| Crystal | Symmetry | Case | Functional | Remark | Result | experimental value |
|---|---|---|---|---|---|---|
| AcOI | P4/nmm | - | r2SCAN+rVV10 | - | volume 27.8 Å³/atom | - |
| tetragonal LaMgSi | #129 | (001) slab | r2SCAN meta-GGA | - | surface energy 0.86 J/m2 | - |
| orthorhombic Fe6Ga3Ge2Mn3 | #38 | - | r2SCAN meta-GGA | the magnetic order is undecided | largest atomic moment 3.56 μB; magnetisation 1.16 T; size of the spin polarisation at Fermi level 1 %; lead of parallel spins over the best other order -3 meV per magnetic atom | - |
| tetragonal ordered Rb0.8K0.2F | #87 | - | r2SCAN meta-GGA | - | net moment 0.00 μB/atom | - |
| monoclinic NbTe2 | C2/m | - | r2SCAN+D4 | - | net moment 0.00 μB/atom | - |
| orthorhombic titanium dioxide (TiO2) | #59 | - | HSE06+D3 | - | energy of formation -3.12 eV/atom | TiO2 (phase not stated): formation enthalpy -938.7 kJ/mol (298 K) |
| hexagonal AuBaBi | #187 | - | r2SCAN+rVV10 | - | energy of formation -0.89 eV/atom | - |
| Sn-doped Al18Ga30N48 under +2% strain | - | - | VASP (PBEsol, Makov-Payne) | - | (+/−) depth -0.674 eV; correlation energy U 1.43 eV | - |
| TaVO5 | P21/c | - | HSE06 hybrid DFT | - | theoretical band gap 3.80 eV | - |
| TiRe4OsN2 | R-3m | (0001) surface, another cut | r2SCAN meta-GGA | - | surface energy 2.97 J/m2 | - |
| tetragonal Br6In2Zr | #128 | - | r2SCAN+rVV10 | - | energy of formation -1.24 eV/atom | - |
| 750 °C-grown Si_(1−x)Ge_x:B (x = 40%, B concentration 10^20 cm⁻³) | - | - | VASP (PBEsol with hybrid band edges) | an upper limit | log10 of the compensating charge per cm³ 12 | - |
| tetragonal C2NiNp2 | #139 | (110) slab | RPBE | on (110), nearest to C and Ni | barrier to splitting gaseous N2 in RPBE 1.21 eV; transition-state energy for splitting N2 in RPBE 1.21 eV | - |
| monoclinic Cs2O3Zn2 | #12 | - | HSE06 hybrid DFT | - | theoretical least direct gap 3.34 eV | - |
| SiC: 4H-SiC with 1 B, 2 C and 1 N added, and 1 Si removed, in charge state +1, structure 5a9776 | - | - | r2SCAN meta-GGA | - | energy from the start -0.11 eV | - |
| WSe2, doped with 10^19.5 cm⁻³ Nb, grown at 1000 °C with anion share 0.3 and 10^−3.5 bar of hydrogen, annealed at 425 °C | - | - | Our DFT code (r2SCAN) | an upper limit | log10 of the compensating charge per cm³ 12 | - |
| H2N–Si(O)–NH–Si(NH)–NH2 dimer under −1% strain | - | - | DFT (PBE) | - | strain and crowding energy 1.58 eV per dimer; ionisation energy 3.37 eV | - |
| triclinic CaClF6P | #2 | - | a calculation of Ce³⁺'s light (PBEsol ΔSCF and a learned potential's force constants) | - | width of each of Ce³⁺'s two emission bands at 300 K 145 meV | - |
| hcp yttrium | #194 | spin-restricted | r2SCAN meta-GGA | - | energy of formation 0.04 eV/atom | - |
| Ca3Ni5In | Imma | - | DFT (PBE) | - | density 5.68 g/cm³; energy above competing phases 33 meV/atom; cohesive energy 3.75 eV/atom; states at Fermi level 0.51 per eV per atom | - |
| rhombohedral Ca3Cu2Li3P2 | #160 | - | DFT (PBE) | - | energy of formation -0.62 eV/atom | - |
| InSe with 20% GaSe, doped with 10^15 cm⁻³ Zn, grown at 325 °C with anion share 0.6 | - | - | VASP (PBEsol with hybrid band edges) | - | log10 of the holes per cm³ 1.265; log10 of the solubility per cm³ 16.04; supersaturation -0.209 eV | - |
| AcAlN2 | P21/c | - | r2SCAN meta-GGA | - | theoretical least direct gap 3.02 eV | - |
| LaRh2Si2 | I4/mmm | - | r2SCAN meta-GGA | - | energy of formation -1.13 eV/atom | - |